TaVRu2 (P4/mmm)
functional: PET-OMat-S (machine-learned potential)
cell volume per atom: 15 Å3/atom

Ti2ZrRuO8 (Immm)
functional: DFT (PBE)
cell volume per atom: 11 Å3/atom

Bi2Sc2S3Te3 (Cm)
functional: optB88-vdW
cell volume per atom: 29 Å3/atom

Ti2GeO6 (C2)
functional: SevenNet-l3i5+D3(BJ) (machine-learned potential)
cell volume per atom: 16 Å3/atom

Sn3PbSi4C5Ge3 (Pm)
functional: DFT (r2SCAN)
cell volume per atom: 17 Å3/atom

cubic perovskite PbSnO3
functional: DFT (PBE)
cell volume per atom: 14 Å3/atom
lab value: PbSnO3 (Fd-3m): volume 15.39 Å³/atom (diffraction)

In2AlGaP3As (Pm)
functional: GFN1-xTB (tight binding)
cell volume per atom: 24 Å3/atom

cubic perovskite BaZrO3
functional: DFT (r2SCAN)
cell volume per atom: 15 Å3/atom
lab value: volume 14.73 Å³/atom (diffraction)